Calculated properties

Task: estimate the LAK result for HfZrSiP [R3m].
Answer: electronic density of states near the Fermi level (within about 0.2 eV) 0.566 states/eV per atom and average vF 3.370 10⁵ m/s

Task: estimate the HSE03 result for MgMnNi4Au2N2 [I4/mmm] (-2% biaxial strain parallel to (100)) (remark: not the ground state).
Answer: electronic density of states near the Fermi level (within about 0.2 eV) 0.159 states/eV per atom, spin polarization P close to the Fermi level -19.07 % and maximum spin magnetic moment on a single atom 3.428 μB

Q: What does LAK give for AgPdIn2Bi2 [F222]?
A: The electronic density of states near the Fermi level (within about 0.2 eV) is 0.402 states/eV per atom.

Q: What does DFT-LDA give for VW2 [I4/mmm]?
A: The electronic density of states near the Fermi level (within about 0.2 eV) is 0.446 states/eV per atom and the average vF is 7.002 10⁵ m/s.

Task: estimate the HISS+SOC result for LaScNi2Ga2 [P-3m1].
Answer: electronic density of states near the Fermi level (within about 0.2 eV) 0.557 states/eV per atom

Task: estimate the AM05 result for Ni2CuZn4 [I4/mmm].
Answer: electronic density of states near the Fermi level (within about 0.2 eV) 0.315 states/eV per atom

Task: estimate the HSE result for Ca2Rh3Ni [R-3m] (-2% uniaxial strain along [1-100]).
Answer: electronic density of states near the Fermi level (within about 0.2 eV) 0.576 states/eV per atom, elastic strain energy 3.171 meV atom⁻¹ and stress along the uniaxial loading direction (positive for tension) -3.064 GPa

Task: estimate the HSE result for CeCuGe [P63/mmc].
Answer: electronic density of states near the Fermi level (within about 0.2 eV) 0.136 states/eV per atom, spin polarization P close to the Fermi level 46.36 % and maximum spin magnetic moment on a single atom 1.000 μB
Measurements on CeCuGe (P63/mmc) find an ordered moment of 1.11 μB (for Ce, 1.5 K, neutron powder diffraction).

Q: What does DFT-LDA give for TaRuPtNi [Pmmm]?
A: The electronic density of states near the Fermi level (within about 0.2 eV) is 0.764 states/eV per atom and the average vF is 2.906 10⁵ m/s.

Q: What does HSE give for CuHf2As3 [P-4m2] (on the lattice of CuHf2Sb3)?
A: The electronic density of states near the Fermi level (within about 0.2 eV) is 0.261 states/eV per atom.

Task: estimate the MS0 result for IrPt2 [I4/mmm].
Answer: electronic density of states near the Fermi level (within about 0.2 eV) 1.607 states/eV per atom and average vF 3.997 10⁵ m/s

Task: estimate the r²SCAN result for Ti2NiB2 [P4/mbm] (in the Ti2RuB2 lattice).
Answer: electronic density of states near the Fermi level (within about 0.2 eV) 0.827 states/eV per atom

Q: What does HSE give for Nb7Mo [I4/mmm]?
A: The electronic density of states near the Fermi level (within about 0.2 eV) is 1.021 states/eV per atom.

Task: estimate the r²SCAN+SOC result for Sc2ZrAgCu2Al3 [Amm2].
Answer: electronic density of states near the Fermi level (within about 0.2 eV) 0.611 states/eV per atom

Task: estimate the PBEsol+D3(BJ) result for Au3AgZn4 [R-3m] (at p = 20 GPa).
Answer: electronic density of states near the Fermi level (within about 0.2 eV) 0.224 states/eV per atom

Task: estimate the GGA-PBEsol result for In3B2As5 [I-4m2].
Answer: electronic density of states near the Fermi level (within about 0.2 eV) 0.090 states/eV per atom, VRH shear modulus G 33.54 GPa, VRH Young's modulus 87.59 GPa, c11 112.9 GPa, c12 50.32 GPa and c13 55.89 GPa